compound; symmetry; system; functional; result; experiment
MnP-type IrSi; Pnma; -; r2SCAN+rVV10; enthalpy of formation -0.72 eV/atom; formation enthalpy = -129 kJ/mol
BGO (Bi4Ge3O12); -; -; BLYP; high-frequency dielectric constant 4.41; electronic permittivity = 4.33 (at room temperature, by infrared reflectivity, on a single crystal)
PbFCl-type SrClF; -; -; DFT-HSE06; "lattice parameter a 4.139 Å; lattice constant c 7.008 Å"; a = 4.126 Å (PbFCl type)
LaNi12B6; Cmc21; -; vdW-DF2; net magnetization 0.00 μB per atom; -
ZrSeS; P3m1; -; BEEF-vdW; calculated direct gap E_g^dir 1.29 eV; -
NaYTe4O10; P4_2/nbc; -; DFT-PBE; "lattice parameter a 9.125 Å; lattice constant c 13.608 Å"; a = 8.934, c = 13.485 Å (298 K, diffraction)
CoP; Pnma; -; r2SCAN0; V/N 11.5 A^3/atom; volume = 11.66 Å³/atom (diffraction)
tetragonal TlInSe2; I4/mcm; structure relaxed with r2SCAN+rVV10; HLE17; calculated bandgap energy 1.36 eV; band gap = 1.12 eV (thermal gap from electrical transport)